* AgCu<sub>3</sub> in #65: PBEsol resistivity at 300 K 2.2 μΩ cm
* CaSn<sub>2</sub>Sb in #123: r2SCAN density of states within about 0.2 eV of the Fermi level 0.488 states/eV per atom
* ordered ZnGe<sub>0.5</sub>Si<sub>0.5</sub>N<sub>2</sub> in #121, under uniaxial strain of -3% in the [001] direction: PBEsol on HSE06 bands + spin-orbit coupling electron mobility at 300 K (mean over directions) 804.5 cm²/(V s), electron mobility at 300 K (along the stress) 625.1 cm²/(V s), electron mobility at 300 K (across the stress, on average) 894.2 cm²/(V s), hole mobility at 300 K (mean over directions) 37.92 cm²/(V s), hole mobility at 300 K (along the stress) 28.26 cm²/(V s), hole mobility at 300 K (across the stress, on average) 42.75 cm²/(V s)
* InGaCdO4 in Imma, on the lattice of InGaZnO4: PBEsol theoretical smallest direct gap 1.496 eV
* ordered Ga<sub>0.2</sub>Al<sub>0.8</sub>N in #44, under uniaxial strain of +0.5% in the [100] direction: PET-OMAD-S (machine-learned potential) mean lattice thermal conductivity at 300 K 98.28 W/(m K), mean lattice thermal conductivity at 300 K with a single isotope of each element 101.5 W/(m K)
* ordered Cd<sub>0.2</sub>Zn<sub>0.8</sub>Se<sub>0.4</sub>Te<sub>0.6</sub> in #160, under uniaxial strain of -2% in the [1-100] direction: HISS+SOC theoretical smallest direct gap 1.106 eV, energy relative to the unstrained cell 2.274 meV/atom, uniaxial stress, positive in tension -1.327 GPa
* Mg<sub>3</sub>GaO in #221: WC volume 15.6 Å³/atom
* ordered HgSn<sub>0.5</sub>Ge<sub>0.5</sub>AsP in #5: PET-MAD-S 1.6 (machine-learned potential) transverse speed of sound in a polycrystal 2.086 km/s, elastic Debye temperature 236.2 K
* ordered Mg<sub>1.5</sub>Hg<sub>0.5</sub>PbS<sub>3</sub> in #156: r2SCAN+rVV10 (remark: doubtful) hole mass (harmonic mean over directions) 0.975 m_e
* MnGa<sub>4</sub> in #229, (111) biaxial strain, ε = +2%: r2SCAN lattice constant a 5.633 Å, density 6.206 g/cm³, mean distance to the nearest neighbour 2.430 Å, shortest distance from Ga to its first shell of neighbours 2.395 Å, longest distance from Ga to its first shell of neighbours 2.454 Å, strain normal to the (111) plane -0.728 % [experiment: unstrained MnGa4 (cubic PtHg4 type, Im-3m): a = 5.596 Å (300 K, powder X-ray diffraction)]
* ordered Cd<sub>0.5</sub>Zn<sub>0.5</sub>S<sub>0.5</sub>Se<sub>0.5</sub> in #25: PBEsol lowest optical phonon at the zone centre (negative if imaginary) 59.45 cm⁻¹
* cinnabar-type HgSe in P3221: r2SCAN volume 27.8 Å³/atom [experiment: HgSe (F-43m): volume = 28.15 Å³/atom (diffraction)]
* Pd5Al in C2/m: HSE06 lowest optical phonon at the zone centre (negative if imaginary) 70.25 cm⁻¹
* NaRhTe<sub>2</sub> in #166: TM volume 24.6 Å³/atom
* ordered MgSi<sub>0.5</sub>Ge<sub>0.5</sub>P<sub>0.5</sub>Sb<sub>1.5</sub> in #1: PBEsol longitudinal speed of sound in a polycrystal 4.344 km/s, transverse speed of sound in a polycrystal 2.236 km/s, elastic Debye temperature 246.0 K
* LaHg3Al in I4mm: PBEsol lowest optical phonon at the zone centre (negative if imaginary) 33.84 cm⁻¹